DFT results

| compound | space group | system | method | remark | volume per atom [A^3/atom] | observed |
|---|---|---|---|---|---|---|
| antipolar orthorhombic zirconium oxide | - | -1.6% biaxial strain in the (001) plane | PBEsol | - | 11 | unstrained ZrO2 (P21/c): volume 11.70 Å³/atom (diffraction) |
| tin monotelluride | Pm3̄m | at 2 GPa | PBEsol | - | 27 | SnTe (Fm-3m) at ambient pressure: volume 31.11 Å³/atom (diffraction) |
| SrCaSi4O10 | P1 | - | HSE06 | - | 10 | - |
| In4GeSb2Te | I-42m | - | HSE06 | - | 34 | - |
| fcc gold | - | - | EAM (force field) | - | 17 | volume 16.88 Å³/atom (293 K, diffraction) |
| B2 CoGa | Pm-3m | +0.75% biaxial strain in the (111) plane | r²SCAN | - | 12 | unstrained CoGa (Pm-3m): volume 11.98 Å³/atom (diffraction) |
| Pt₄Sc₅Sn | P4/mmm | +0.8% uniaxial strain along [100] | PBEsol | doubtful: the k-mesh, or the interpolation on it, may be too coarse | 18 | - |
| CH₇N₇O₄ | Pc | +3.6% biaxial strain in the (001) plane | PET-OMAD-S+D3(BJ) (machine-learned potential) | - | 9 | unstrained CH7N7O4 (Pc): volume 9.59 Å³/atom (293 K, diffraction) |